Calculations on orthorhombic AuCa2CuSn2Zn4 [Amm2] with PET-OMAD-S (machine-learned potential) yield a volume of 20.1 Å³ per atom.
With GFN1-xTB (tight binding), we obtain for Sn3Si2Ge [Imm2] (-0.5% biaxial strain in the (001) plane) a volume of 27.4 Å³ per atom.
Calculations on rhombohedral nickel trifluoride [R-3c] with AM05 yield a volume of 10.9 Å³ per atom.
Calculations on rhombohedral AlIn4N5 [R3m] (-4.5% uniaxial strain along [1-100]) with HSE yield a volume of 14.2 Å³ per atom.
With DFT-LDA, we obtain for tetragonal B5N4Sb [I-4] a volume of 7.7 Å³ per atom.
Calculations on tetragonal Au3BiSe4 [I-42m] with BEEF-vdW yield a volume of 29.5 Å³ per atom.
Calculations on tetragonal KLi2NaTe2 [P4mm] with WC yield a volume of 27.2 Å³ per atom.
Calculations on tetragonal AuSr2 [I4/mmm] with rMS-RPBEl yield a volume of 37.5 Å³ per atom.
Calculations on orthorhombic B2CoMo2 [Immm] with HSE yield a volume of 10.0 Å³ per atom.
Calculations on tetragonal AgAsGa2Se2 [I-4m2] with BEEF-vdW yield a volume of 25.8 Å³ per atom.
With GGA-PBEsol, we obtain for rhombohedral Al3Ga2P2Sb3 [R3m] (at 1.5 GPa) a volume of 24.7 Å³ per atom.
With rSCAN, we obtain for hexagonal Ag3In [P-6m2] a volume of 18.8 Å³ per atom. Experiment gives Ag3In (Pm-3m) a volume of 17.79 Å³/atom (diffraction).